Computed values

Experimentally, Nb2GeC (P63/mmc) has a band gap of 0 eV (a metal, no gap). DFT (r2SCAN) predicts that Nb$_2$GeC MAX phase (P6$_3$/mmc) has a calculated band gap of 0.00 eV.

DD-RSH-CAM with spin-orbit coupling predicts that rhombohedral Cu$_3$Mg$_2$SbO$_6$ (R$\bar{3}$c) has a calculated band gap of 3.47 eV.

an optimally tuned hybrid with spin-orbit coupling gives tetragonal MgCdGe$_2$As$_4$ (I$\bar{4}$) a calculated band gap of 1.06 eV.

hybrid DFT (HSE06) gives orthorhombic Ho$_2$SeS$_2$ (Immm) (remark: 4f levels left out) a calculated band gap of 2.72 eV.

hybrid DFT (HSE06) gives PbZrO4 (P2/c) a calculated band gap of 3.27 eV.

r2SCAN+rVV10 predicts that tetragonal Mg$_2$SnGeAs$_4$ (I$\bar{4}$) has a calculated band gap of 1.12 eV.

HSEsol gives orthorhombic ZrSnTe$_4$ (Cmc2$_1$) a calculated band gap of 0.57 eV.

In experiments on As2TeSe2 (amorphous), the optical gap is 1.01 eV (optical absorption edge). HSE06 with spin-orbit coupling predicts that rhombohedral As$_2$TeSe$_2$ (R$\bar{3}$m) has a calculated band gap of 0.53 eV.

hybrid DFT (HSE06) gives cubic ordered Hg$_{0.25}$Cd$_{0.75}$S (P$\bar{4}$3m) a calculated band gap of 1.66 eV.

hybrid DFT (HSE06) gives orthorhombic CdBeS$_2$ (Pna2$_1$) a calculated band gap of 3.64 eV.

HSE06+D3 predicts that GeIBr (P-3m1) has a calculated band gap of 2.80 eV.

DFT (r2SCAN) predicts that orthorhombic MgZr$_2$N$_3$ (Immm) has a calculated band gap of 0.00 eV.

Experiment gives In0.5Ga0.5As (alloy) a band gap of 0.8 eV (polycrystal, 100 K, direct, n = 5e16 to 2.5e18 cm-3, photoconductivity). B3LYP predicts that CuAu-I ordered In$_{0.5}$Ga$_{0.5}$As has a calculated band gap of 0.36 eV.

hybrid DFT (HSE06) gives hexagonal Si$_3$As$_2$O$_9$ (P6$_3$/m) a calculated band gap of 6.51 eV.

an optimally tuned hybrid with spin-orbit coupling predicts that Sc2Zr5O13 (R3) has a calculated band gap of 5.96 eV.

When VO2 (C2/m) is measured, the band gap is 0.6 eV (give or take 0.1, in a phase that strain holds, at an unstated temperature, by infrared spectroscopy and ellipsometry, on a twinned crystal). r2SCANh predicts that VO$_2$(B) (C2/m) has a calculated band gap of 0.37 eV.

hybrid DFT (HSE06) predicts that tetragonal Cd$_5$Al$_2$Te$_8$ (I$\bar{4}$m2) has a calculated band gap of 1.98 eV.

DD-r2SCANH predicts that orthorhombic SiNCl (Pca2$_1$) has a calculated band gap of 8.87 eV.

r2SCAN+rVV10 gives trigonal NiAuBi$_2$ (P$\bar{3}$m1) a calculated band gap of 0.00 eV.

r2SCAN+rVV10 gives tetragonal Mg$_4$ZnIn$_3$ (P4/mmm) a calculated band gap of 0.00 eV.

G0W0 with spin-orbit coupling gives orthorhombic CaTeO$_4$ (Pbcn) a calculated band gap of 5.41 eV.

hybrid DFT (HSE06) gives orthorhombic Ca$_2$MoO$_4$ (Pbam) a calculated band gap of 1.87 eV.

hybrid DFT (HSE06) gives tetragonal Ba$_3$In$_2$O$_5$F$_2$ (I4/mmm) a calculated band gap of 3.22 eV.

hybrid DFT (HSE06) gives BaMg5As4 (P-3m1) a calculated band gap of 1.36 eV.